Computed values

Q: What does GAM give for WTaS5 (space group C2/c, #15)?
A: The volume is 21.7 Å³ per atom.

Task: estimate the PET-MAD-S 1.6 (machine-learned potential) result for Sc4CSeS (space group Imma, #74).
Answer: volume 19.7 Å³ per atom

Task: estimate the MACE-MPA-0 (machine-learned potential) result for cubic VBaO3.
Answer: volume 12.9 Å³ per atom

Q: What does PBEsol give for VNb3O8 (space group Pmmm, #47) (-2.4% [100] uniaxial strain) (remark: doubtful)?
A: The volume is 11.2 Å³ per atom.

Task: estimate the MACE-MPA-0 (machine-learned potential) result for Au5Ag5Pt2 (space group Pmmm, #47) (+2% [010] uniaxial strain).
Answer: volume 17.6 Å³ per atom

In experiments on C2H8N4O3 (P21/c) at ambient pressure, the volume is 8.65 Å³/atom (293 K, diffraction).
Task: estimate the r²SCAN+D3(BJ) result for C2H8N4O3 (space group P21/c, #14) (pressure: 0.5 GPa).
Answer: volume 8.1 Å³ per atom

Q: What does r2SCAN give for NpAu2Ge2 (space group I4/mmm) (+0.75% uniaxial strain along [100]) (remark: not the ground state; doubtful: the cells may be in different spin or electronic states, so their differences needn't come from the stated change)?
A: The volume is 20.1 Å³ per atom.

In experiments on Mn3Si (Fm-3m) at ambient pressure, the volume is 11.67 Å³/atom (diffraction).
Q: What does r2SCAN give for trimanganese silicide (space group Pm-3n, #223) (pressure: 8 GPa) (remark: doubtful)?
A: The volume is 10.9 Å³ per atom.